DFT results

At the PBE+D3 level, Au in Fm-3m shows an elastic modulus C33 of 182 GPa, an elastic modulus C44 of 36.6 GPa and an elastic modulus C66 of 36.6 GPa. In the lab, Au (Fm-3m) shows a C44 of 42 GPa (fcc, 298 K).
At the r2SCAN+rVV10 level, cubic ZnS shows an elastic modulus C33 of 110 GPa, an elastic modulus C44 of 49.9 GPa and an elastic modulus C66 of 49.9 GPa. As measured, it has a C44 of 46.13 GPa (cubic, single crystal, 298 K, constant E).
At the HSE06+D3 level, cubic Laves phase HfV2 shows an elastic modulus C33 of 244 GPa, an elastic modulus C44 of 57.5 GPa and an elastic modulus C66 of 90.8 GPa. Experiment gives HfV2 (Fd-3m) a C44 of 17 GPa (Laves C15, 200 K).
At the revPBE+D3 level, sillenite-type Bi12TiO20 shows an elastic modulus C33 of 126 GPa, an elastic modulus C44 of 26.3 GPa and an elastic modulus C66 of 26.3 GPa. Experimentally, it has a C44 of 25 GPa (295 K, piezoelectric resonance).
At the LDA level, cubic GdB6 in Pm-3m shows an elastic modulus C33 of 501 GPa, an elastic modulus C44 of 54.0 GPa and an elastic modulus C66 of 54.0 GPa. In experiments on it, the C44 is 42 GPa (single crystal, 200 K, ultrasonic).
According to B3LYP, AlB2-type MgB2 in P6/mmm has an elastic modulus C33 of 292 GPa, an elastic modulus C44 of 65.4 GPa and an elastic modulus C66 of 190 GPa.
At the RPBE level, cubic perovskite TlMnCl3 in Pm-3m shows an elastic modulus C33 of 42.3 GPa, an elastic modulus C44 of 14.3 GPa and an elastic modulus C66 of 14.3 GPa.
According to HSE, alpha-Ta has an elastic modulus C33 of 275 GPa, an elastic modulus C44 of 82.5 GPa and an elastic modulus C66 of 82.5 GPa. Experiment gives it a C44 of 81.8 GPa (single crystal, 298 K, adiabatic).
According to optB86b-vdW, MnWO4 in P2/c has an elastic modulus C33 of 268 GPa, an elastic modulus C44 of 68.1 GPa and an elastic modulus C66 of 43.9 GPa.
At the HSE level, cubic RbBH4 in F-43m shows an elastic modulus C33 of 28.7 GPa, an elastic modulus C44 of 5.6 GPa and an elastic modulus C66 of 5.6 GPa.
According to optB86b-vdW, cubic YB6 in Pm-3m has an elastic modulus C33 of 455 GPa, an elastic modulus C44 of 31.1 GPa and an elastic modulus C66 of 31.1 GPa.
At the optB88-vdW level, mullite-type PbAlO(BO3) shows an elastic modulus C33 of 155 GPa, an elastic modulus C44 of 88.2 GPa and an elastic modulus C66 of 54.6 GPa.
At the SCAN level, orthorhombic CrOCl in Pmmn shows an elastic modulus C33 of 15.7 GPa, an elastic modulus C44 of 13.5 GPa and an elastic modulus C66 of 62.3 GPa.
According to LDA, 2H-MoSe2 has an elastic modulus C33 of 52.4 GPa, an elastic modulus C44 of 20.4 GPa and an elastic modulus C66 of 75.5 GPa. In the lab, it shows a C33 of 54.9 GPa (femtosecond pump-probe), a C44 of 18.8 GPa (single crystal, micro-Brillouin light scattering) and a C66 of 71 GPa (single crystal, micro-Brillouin light scattering).
According to GGA-PBE, NaTl-type LiIn has an elastic modulus C33 of 34.6 GPa, an elastic modulus C44 of 25.0 GPa and an elastic modulus C66 of 25.0 GPa. When LiIn (Fd-3m) is measured, the C44 is 26.36 GPa (single crystal, 293 K, ultrasonic).
According to BLYP, NaCl-type NaBr has an elastic modulus C33 of 32.1 GPa, an elastic modulus C44 of 9.9 GPa and an elastic modulus C66 of 9.9 GPa. Experiment gives NaBr (Fm-3m) a C44 of 9.7 GPa (rock-salt, single crystal, 293 K).
According to optB88-vdW, Nb4AlC3 MAX phase has an elastic modulus C33 of 339 GPa, an elastic modulus C44 of 157 GPa and an elastic modulus C66 of 148 GPa.
At the revTPSS level, 211 MAX phase V2AlC shows an elastic modulus C33 of 343 GPa, an elastic modulus C44 of 161 GPa and an elastic modulus C66 of 137 GPa.
At the LAK level, orthorhombic Mg10Si3O14(OH)4 in Pnn2 shows an elastic modulus C33 of 299 GPa, an elastic modulus C44 of 93.7 GPa and an elastic modulus C66 of 93.5 GPa.
According to revPBE+D3, cubic K in Im-3m has an elastic modulus C33 of 4.7 GPa, an elastic modulus C44 of 3.1 GPa and an elastic modulus C66 of 3.1 GPa. In experiments on K (Im-3m), the C44 is 1.88 GPa (single crystal, 298 K, adiabatic).
At the SCAN level, C49 ZrSi2 shows an elastic modulus C33 of 297 GPa, an elastic modulus C44 of 109 GPa and an elastic modulus C66 of 113 GPa.
According to r2SCAN+rVV10, monoclinic NbSe3 in P2_1/m has an elastic modulus C33 of 92.6 GPa, an elastic modulus C44 of 33.3 GPa and an elastic modulus C66 of 18.9 GPa.
According to PBE+D3, Zr2SnC MAX phase has an elastic modulus C33 of 246 GPa, an elastic modulus C44 of 100 GPa and an elastic modulus C66 of 88.1 GPa.
According to BEEF-vdW, Mg3Al2Si3O12 in Ia-3d has an elastic modulus C33 of 277 GPa, an elastic modulus C44 of 89.9 GPa and an elastic modulus C66 of 89.9 GPa. In experiments on it, the C44 is 90 GPa (pyrope, garnet, single crystal, 298 K).